First-principles data

compound; space group; system; experiment; theory; remark; result
Hf2ZrTiO8; Cmm2, orthorhombic; -; -; PBE; -; "a-axis length 6.815 Å; unit cell dimension b 6.833 Å; lattice parameter c 6.365 Å; mass density 6.993 g cm⁻³; average nearest-neighbour interatomic distance 2.037 Å; closest atom–atom distance 1.993 Å"
Ru3Ir; Pm-3m, cubic; -; -; PBE; -; volume 14 Å³/atom
TaVC2; P4/mmm, tetragonal; (110)-oriented surface, 10.8-Å-thick slab; -; r2SCAN; -; electron work function 3.8 eV
GeSi3C3Sn; Cm, monoclinic; -; -; MACE-MPA-0 (machine-learned potential); -; "arithmetic mean of the Voigt and Reuss shear moduli 54.41 GPa; modulus of elasticity (Hill average) 142.2 GPa; Voigt-Reuss-Hill Poisson ratio ν_VRH 0.307; empirical-model Hv 8.216 GPa"
Ta2Nb2AsP3; C2, monoclinic; As-site Sn (Sn_As), substitution level 1/4; -; PBEsol; -; theoretical energy gap between occupied and unoccupied states 0.000 eV
Fe3Sn; Fm-3m, cubic; neutral Sn vacancy (V_Sn), supercell size: 32 atoms; -; PBEsol; -; "N(E) within ~0.4 eV of E_F 0.769 states/eV per atom; spin polarisation near the Fermi level -27.45 %; total spin moment per cell 54.4 Bohr magnetons; max. atomic spin moment m_s 2.637 Bohr magnetons"
columbium carbide; I4/mmm, tetragonal; neutral O in an interstitial position (O_i), (001)-oriented, in-plane biaxial strain of -0.8%, supercell size 32 atoms; -; PBEsol; -; N(E) within ~0.4 eV of E_F 0.331 states/eV per atom
Ba4HfZrSn2O12; I4/mmm, tetragonal; -; -; PBEsol; doubtful; m_h* (harmonic average over directions) 1.268 mₑ
Na6SiTe; P-6m2, hexagonal; (11-20)-oriented surface, 10.6-Å-thick slab; -; LDA; doubtful: it includes the strain energy of another functional's geometry; surface energy γ 0.3 J/m2
GeBiInTe4; -; two-dimensional (2D) nanosheet, with +1% equibiaxial strain applied in the sheet plane; -; LDA; doubtful; IP 5.3 eV
CrS2; I-42d; (110) surface, 5.4 Å film; -; LDA; doubtful: the cells may differ in a second way, such as a distortion that only some of them made, so their differences needn't come from the stated change; "average nearest-neighbour interatomic distance 2.247 Å; slab thickness d between the centres of the outermost atoms 2.946 Å; closest atom–atom distance 2.142 Å"
CeOS; P3m1, trigonal; neutral Ce vacancy (V_Ce) (4-fold site), supercell size: 36 atoms; -; PBEsol; -; "average displacement of first-nearest-neighbor atoms away from the defect site 0.246 Å; maximum host-atom displacement Δr_max 2.183 Å"
CuRh2Se4; I41/amd, tetragonal; neutral Se vacancy (V_Se), 28-atom simulation cell, with respect to the elemental phases; -; AM05; doubtful: it includes the strain energy of another functional's geometry; ΔE_f 2.1 eV
quaternary Heusler VFeCoAl; F-43m, cubic; neutral Co vacancy (Vac_Co), 32-atom simulation cell, with respect to the elemental phases; -; PBEsol; -; ΔE_f 1.1 eV
InSbSTe2; -; sheet; -; r²SCAN+D4; doubtful; IP 5.8 eV
boron subphosphide; R-3m, rhombohedral; P-site S (S_P), substitution level 1/4; undoped B6P (rhombohedral, R-3m): band gap = 3.4 eV (298 K, indirect); LAK; -; "theoretical maximum bandgap in the neighbourhood of the Fermi energy 1.078 eV; theoretical energy gap between occupied and unoccupied states 0.627 eV"
ZnHgSTe; P3m1; -; -; MACE-MPA-0 (machine-learned potential); -; volume 28 Å³/atom
1T-PtSe2; P-3m1; sheet, 1 layer; -; SCAN; doubtful: it includes the strain energy of another functional's geometry; formation enthalpy -0.5 eV/atom
HfZrTaNb2N5; Imm2, orthorhombic; -; -; r2SCAN; -; average distance between Hf and its 6 nearest neighbours 2.203 Å
bcc elemental tantalum; -; (111)-oriented surface, 16.3-Å-thick slab; -; PBE; -; "average nearest-neighbour interatomic distance 2.782 Å; slab thickness d between the centres of the outermost atoms 14.71 Å; closest atom–atom distance 2.628 Å"
MgGe3O4; -; two-dimensional (2D) nanosheet; -; SCAN; doubtful; electron affinity (EA) 3.1 eV
hexagonal diamond elemental tin; P63/mmc, hexagonal; (10-10)-oriented surface, H-terminated 11.9 Å slab; -; PBEsol; -; electron affinity (EA) 4.2 eV
Mo3Ru6Co; P3m1, trigonal; -; -; r2SCAN; -; "N(E) within ~0.4 eV of E_F 0.927 states/eV per atom; spin polarisation near the Fermi level -5.24 %; max. atomic spin moment m_s 1.902 Bohr magnetons"
yttrium monoarsenide; I4/mmm, tetragonal; -; YAs (Fm-3m): volume = 24.21 Å³/atom (diffraction); PBE; -; volume 25 Å³/atom
dibismuth triselenide; Pnma, orthorhombic; (001)-oriented surface, 11.4-Å-thick slab; -; PBE; -; surface energy γ 0.2 J/m2
copper diphosphide; P21/c, monoclinic; neutral P vacancy (V_P) (4-fold site), P-rich case, periodic cell with 24 atoms; -; PET-OMat-S+D3(BJ) (machine-learned potential); -; ΔE_f 2.3 eV
metallic silver; R-3m, rhombohedral; (11-20)-oriented surface, 5.7-Å-thick slab; Ag (Fm-3m): work function = 4.7 eV (mean of literature values); r2SCAN; -; electron work function 4.1 eV
Pb2AlTaO6; P4/mmm, tetragonal; O-site Cl (Cl_O) (next to 1 Al and 1 Ta), substitution level 1/18; -; PBEsol; -; "theoretical maximum bandgap in the neighbourhood of the Fermi energy 2.033 eV; theoretical energy gap between occupied and unoccupied states 0.000 eV"
V2TaNbS8; Immm, orthorhombic; -; -; r2SCAN; -; N(E) within ~0.4 eV of E_F 0.618 states/eV per atom
MgZnO2; P4/mmm, tetragonal; (110)-oriented surface, 6.4-Å-thick slab; -; PBE; -; electron affinity (EA) 3.4 eV
EuGe2-type strontium digermanide; -; Sr-site La (La_Sr), substitution level 1/9; -; PBEsol; doubtful: it includes the strain energy of another functional's geometry; substitutional energy -0.3 eV
Mg2CdZn3O6; R3, rhombohedral; -; -; PW91; doubtful: it includes the strain energy of another functional's geometry; mixing enthalpy with respect to P3m1 MgZnO2 and P3m1 CdZnO2 -5.659 meV atom⁻¹